Calculated properties

In the lab, unstrained ScNiSb (F-43m) shows a band gap of 0.38 eV (Arrhenius fit of resistivity). HSE06 predicts that half-Heusler ScNiSb ([001] axis strained by +2.4%, remaining dimensions unchanged) has a theoretical band gap of 0.3 eV.